| compound | symmetry | case | experimental value | functional | remark | volume [Å³ per atom] |
|---|---|---|---|---|---|---|
| TiWAl | No. 42 | - | - | PBE | - | 16.1 |
| TiMo2TaS8 | No. 25 | - | - | rVV10 | - | 19.2 |
| GdRh | Pm-3m | at 4 GPa | GdRh (Pm-3m) at ambient pressure: volume 20.27 Å³/atom (diffraction) | CHGNet 0.3.0 (machine-learned potential) | - | 20.1 |
| NiAs-type CrSb | P63/mmc | spins alternating (0001) planes | CrSb (P63/mmc): volume 19.88 Å³/atom (diffraction) | PBEsol | - | 19.2 |
| Sc2MnSiN4 | No. 187 | - | - | SevenNet-l3i5 (machine-learned potential) | doubtful: it relaxed to a cell whose proportions differ from the given one's by over 8% | 11.4 |
| Te | No. 51 | - | Te (P3221): volume 33.77 Å³/atom (diffraction) | PBE | - | 32.9 |
| BaSrHfZrO6 | P4/nmm | - | - | SevenNet-l3i5 (machine-learned potential) | - | 14.8 |
| Ta2NbC3 | No. 174 | - | - | PBEsol | - | 11.9 |
| CaCl2-type VO2 | - | - | VO2 (P21/c): volume 9.84 Å³/atom (diffraction) | PET-OMat-S (machine-learned potential) | doubtful: it relaxed to a cell whose proportions differ from the given one's by over 8% | 10.3 |
| kalsilite (KAlSiO4) | No. 173 | (11-20) plane strained biaxially by -2% | unstrained KAlSiO4 (P63): volume 14.32 Å³/atom (diffraction) | PET-OMAD-S (machine-learned potential) | - | 14.1 |
| GaSb | - | - | - | WC | - | 29.2 |
| Pb3ZrTi2O9 | No. 65 | at 8 GPa | - | MACE-MPA-0 (machine-learned potential) | - | 12.8 |
| HfZrN2 | No. 123 | - | - | rSCAN | - | 11.7 |
| AlBN2 | No. 187 | - | - | rev-vdW-DF2 | - | 11.2 |
| Na2TaNbO6 | No. 225 | - | - | revTPSS | - | 12.5 |
| MoSSe | No. 164 | - | - | r2SCAN+rVV10 | - | 19.4 |
| LiAgCl2 | No. 31 | - | - | PBE | - | 24.1 |
| B2 ZnPd | Pm-3m | - | ZnPd (P4/mmm): volume 14.06 Å³/atom (diffraction) | LDA | - | 13.2 |
| Al2NP | No. 160 | - | - | PBEsol | - | 14.9 |
| Sr2ZrTiO6 | No. 87 | - | - | MACE-MPA-0 (machine-learned potential) | - | 13.3 |
| In2Ga3AlSb6 | No. 156 | - | - | PET-OMAD-S+D3(BJ) (machine-learned potential) | - | 29.5 |
| MgCdSSe | P3m1 | - | - | LDA | - | 24.4 |
| NiAs-type VP | P63/mmc | - | volume 13.62 Å³/atom (diffraction) | LDA | - | 12.7 |
| TiO2 | No. 62 | - | TiO2 (P42/mnm): volume 10.41 Å³/atom (diffraction) | Buckingham (force field) | doubtful: it relaxed to a cell whose proportions differ from the given one's by over 8% | 17.2 |